Calculated properties

| Formula | Symmetry | System | experimental value | Functional | Remark | Result |
|---|---|---|---|---|---|---|
| LiGaO2 | #92 | - | LiGaO2 (orthorhombic, class 2mm, Pna21): density = 4.19 g/cm³ | GGA-PBEsol | - | density 4.022 g/cm³; mean distance to the nearest neighbour 1.863 Å; lattice constant a 5.301 Å; lattice constant c 6.386 Å; mean distance from the Ga site to its 4 nearest neighbours 1.852 Å |
| Cs2ZrCl6 | #225 | - | a = 10.407 Å (295 K, XRD), density = 3.33 g/cm³ (cubic) | GGA-PBE | - | lattice constant a 10.77 Å; density 3.027 g/cm³; mean distance to the nearest neighbour 2.781 Å |
| Mg2STe | #123 | - | - | GW (G₀W₀@PBE) | - | theoretical band gap 1.93 eV |
| BaSr2O3 | #164 | -3% [0001] uniaxial strain | - | GGA-PBEsol | - | volume 17.9 Å³ per atom |
| BiInGa2O6 | #146 | - | - | r²SCAN | - | theoretical band gap 2.33 eV |
| Ag | #166 | - | Ag (Fm-3m): density = 10.5 g/cm³ (bulk) | GGA-PBEsol | - | lattice constant a 2.870 Å; lattice constant c 21.03 Å; density 10.75 g/cm³; mean distance to the nearest neighbour 2.863 Å |
| HfTi3AlN3 | P-3m1 | +3.6% uniaxial strain along [0001], other dimensions held | - | PET-OMat-S (machine-learned potential) | - | energy relative to the unstrained cell 14.75 meV/atom; uniaxial stress, positive in tension 10.59 GPa |
| Bi2Sb4Te9 | - | sheet | - | GGA-PBE | - | ionization energy 5.11 eV |
| Pt4GeSi3 | Pm | - | - | GGA-PBE | - | volume 15.8 Å³ per atom |
| CsKFe4As4 | Cmmm | - | - | RPBE | - | density of states within about 0.2 eV of the Fermi level 0.786 states/eV per atom; spin polarisation near the Fermi level -66.87 %; largest spin moment on one atom 0.962 μB |
| hcp Cd | - | - | - | PET-OMAD-S (machine-learned potential) | without LO-TO splitting | highest zone-center phonon 102 cm⁻¹ |
| rock-salt SnP | - | - | a = 5.536 Å (NaCl type, high-pressure phase quenched to ambient, powder X-ray diffraction), density = 5.86 g/cm³ (NaCl type, high-pressure phase quenched to ambient, powder X-ray diffraction) | GGA-PBEsol | - | lattice constant a 5.515 Å; density 5.928 g/cm³; mean distance to the nearest neighbour 2.757 Å; shortest distance from P to its first shell of neighbours 2.757 Å; longest distance from P to its first shell of neighbours 2.757 Å |
| SnGa2Te4 | - | sheet | - | PET-OMat-S (machine-learned potential) | without LO-TO splitting | highest zone-center phonon 171 cm⁻¹ |
| hcp Al | - | initially HCP | - | GGA-PBEsol | doubtful | mean Fermi velocity 14.65 10⁵ m/s |
| MgTiO3 | #99 | P = 10 GPa | - | DFT-LDA | doubtful | electron effective mass 0.73 electron masses |
| L12 MgAg3 | - | - | - | GGA-PBE | - | elastic constant C44 44.17 GPa; Poisson's ratio (Hill average) 0.337; longitudinal speed of sound in a polycrystal 3.830 km/s; transverse speed of sound in a polycrystal 1.900 km/s; elastic Debye temperature 241.6 K |